At the optPBE-vdW level, tetragonal Li2TeS4 (I-42m) shows an E_f of -0.5 eV/atom.
At the mBEEF level, tetragonal Ce2CuRuSi2 (P-4m2) (remark: doubtful: it includes the strain energy of another functional's geometry) shows an E_f of -0.5 eV/atom.
According to r2SCAN+rVV10, V4HfSiN2 (P-6m2) has an E_f of -0.8 eV/atom.
At the PET-MAD-S 1.6 (machine-learned potential) level, monoclinic YSc4BN6 (P2/m) shows an E_f of -1.4 eV/atom.
According to HSE06, tetragonal Re2IrNi3Ga2 (P-4m2) (remark: doubtful: it includes the strain energy of another functional's geometry) has an E_f of 0.1 eV/atom.
According to MACE-MPA-0 (machine-learned potential), Co4AgAl5 (P4/mmm) has an E_f of -0.5 eV/atom.
According to RPA@r2SCAN, B2Sc3N4P (I-4m2) has an E_f of -1.0 eV/atom.
At the r2SCAN level, orthorhombic Cs2Na2NiPdSe4 (Pmm2) shows an E_f of -0.9 eV/atom.
At the PBEsol level, trigonal PdPt2NiGe2 (P3m1) shows an E_f of -0.4 eV/atom.
At the PET-MAD-S 1.6 (machine-learned potential) level, cubic CaAlCl6 (Fm-3m) shows an E_f of -1.7 eV/atom.
According to r2SCAN, BaCa2GaO4F (I4/mcm) has an E_f of -3.1 eV/atom.
At the r2SCAN level, cubic CsSrH3 (Pm-3m) shows an E_f of -0.5 eV/atom.
At the r2SCAN+rVV10 level, HfIrAg (Cmcm) shows an E_f of -0.5 eV/atom.
At the r2SCAN level, orthorhombic Ag2ZnGeSe4 (Pmn2_1) shows an E_f of -0.4 eV/atom.
At the r2SCAN level, tetragonal Pt5SnSb (P4/mmm) shows an E_f of -0.3 eV/atom.
At the rSCAN level, monoclinic Mg2HgO3 (P2/m) (remark: doubtful: it includes the strain energy of another functional's geometry) shows an E_f of -1.9 eV/atom.
At the HSE06 level, monoclinic Pd4AuCuSn4 (Pm) shows an E_f of -0.5 eV/atom.
At the LDA level, ScGaAl2O6 (P-3m1) shows an E_f of -3.2 eV/atom.
According to PBEsol, orthorhombic Ir3NiSi2 (Ibam) has an E_f of -0.5 eV/atom.
According to MACE-MPA-0 (machine-learned potential), PtPdSi2 (P21/m) has an E_f of -0.6 eV/atom.
At the HSE06 level, tetragonal CsBe4Sb3 (P4/mmm) (remark: doubtful: it includes the strain energy of another functional's geometry) shows an E_f of 0.0 eV/atom.
According to r2SCAN, ThRhAs (P-42m) has an E_f of -0.8 eV/atom.
At the HSE06 level, hexagonal IrCo5 (P-62m) (remark: doubtful: it relaxed to a cell whose proportions differ from the given one's by over 8%) shows an E_f of 0.0 eV/atom.
At the LDA level, HfSe2 (Pca21) (remark: doubtful: it includes the strain energy of another functional's geometry) shows an E_f of -1.2 eV/atom.
At the PBE+U level, orthorhombic EuPd3In3 (Pmmn) shows an E_f of -0.6 eV/atom.
According to r2SCAN, orthorhombic Ti2CuAl (Pmmm) has an E_f of -0.2 eV/atom.
According to r2SCAN, orthorhombic Ta6CP5 (Amm2) has an E_f of -0.4 eV/atom.
At the r2SCAN+SOC level, orthorhombic Mg2LaPt (Cmcm) (remark: doubtful: it includes the strain energy of another functional's geometry) shows an E_f of -0.7 eV/atom.
According to PBEsol, monoclinic LaY5Sb6 (C2/m) has an E_f of -1.2 eV/atom.
According to RPA@r2SCAN, IrPd (I41/amd) has an E_f of 0.1 eV/atom.
According to PBEsol, Rh3Co5 (I-4m2) has an E_f of 0.1 eV/atom.
At the SOGGA level, HfRh (Pmma) shows an E_f of -0.8 eV/atom. Experiment gives HfRh (Pm-3m) a formation enthalpy of -191.6 kJ/mol (experimental value quoted from Topor and Kleppa).